- Ba2PdSiC6 [P-6m2]: r2SCAN, from the optical spectrum ħω_p (Drude) 3.66 eV
- KNO3 [P6322]: r2SCAN net spin moment 0.00 μ_B/atom
- AlNb12SiSb2(211) surface [Fm-3]: PBEsol E_surf 2.17 J/m²
- nitrosyl hexafluorophosphate ((NO)(PF6)) [R3]: rev-vdW-DF2 crystal density 2.65 g cm⁻³, ΔE vs. competing phases -18 meV atom⁻¹
- barium zirconium selenide (BaZrSe2) [P4/mmm]: r2SCAN largest atomic magnetic moment 1.08 Bohr magnetons, volume magnetization μ_0M 0.00 T, magnitude of the spin polarisation P at the Fermi energy 0.0 %, min(E_non-FM) − E_FM -105 meV per magnetic atom
- MgSb2O4 [P42/mbc]: DD-r2SCANH with spin-orbit coupling smallest vertical gap relative to the band gap E_g, both from DD-r2SCANH 0.00 eV
- magnesium gallium sulfide (MgGa2S4) [I-4]: r2SCAN maximum zone-center phonon frequency without the nonanalytic correction 368 cm-1, phonon frequency ω of the strongest Raman-active mode with 120 < ω < 400 cm⁻¹ 213 cm-1, dS/dΩ of the strongest Raman line within 120–400 cm⁻¹ 779.0 10⁻⁹ per cm and steradian, total Raman scattering efficiency in the 120–400 cm⁻¹ range (excluding LO modes) 1257.8 10⁻⁹ per cm and steradian, integrated intensity of the strongest Raman peak between 120 and 400 cm⁻¹ relative to the whole spectrum 59 %
- intermetallic Na2CdPb [F-43m]: PBE net spin moment 0.00 μ_B/atom
- scandium cobalt carbide (ScCoC2) [P4/nmm]: r2SCAN computed energy band gap 0.00 eV
- Ga2Zn3Si3N8 [P-4]: r2SCAN+rVV10 crystal density 5.29 g cm⁻³, ΔE vs. competing phases 22 meV atom⁻¹, E_coh 4.92 eV atom⁻¹
- lithium platinum selenide (Li2PtSe3) [C2/m]: r2SCAN+rVV10 heat of formation -0.84 eV atom⁻¹
- cesium sodium tungsten oxide (Cs2Na4WO6) [P-3m1]: r2SCAN crystal density 5.06 g cm⁻³, ΔE vs. competing phases 49 meV atom⁻¹, E_coh 4.26 eV atom⁻¹
- tellurium(IV) oxide (TeO2) [Pnma]: r2SCAN+rVV10 crystal density 6.20 g cm⁻³, ΔE vs. competing phases 30 meV atom⁻¹, E_coh 3.82 eV atom⁻¹; vs expt.: TeO2 (P41212): cohesive energy 3.57 eV per atom (heats of formation); TeO2 (phase not stated): density 5.91 g/cm³ (one of two forms listed, form not named)
- mercury tungsten fluoride (Hg3WF6) [P-31m]: r2SCAN plasma energy (minimum over polarisation directions) 0.36 eV, solar absorption efficiency of a flat surface 58 %
- manganese silver phosphide (MnAg2P2) [P-3m1]: r2SCAN spin polarisation P of the electric current 53 %, ħω_p (minimum over directions) 4.60 eV, ħω_p (largest principal component) 5.05 eV, ρλ 14.7 10⁻¹⁶ Ω m², best-axis ρλ product 13.9 10⁻¹⁶ Ω m², ρ_0λ along the worst transport axis 16.6 10⁻¹⁶ Ω m²
- Ag2BaGeSe4 [I222]: DD-r2SCANH with spin-orbit coupling computed energy band gap 1.16 eV; vs expt.: band gap 1.57 eV (298 K, diffuse reflectance)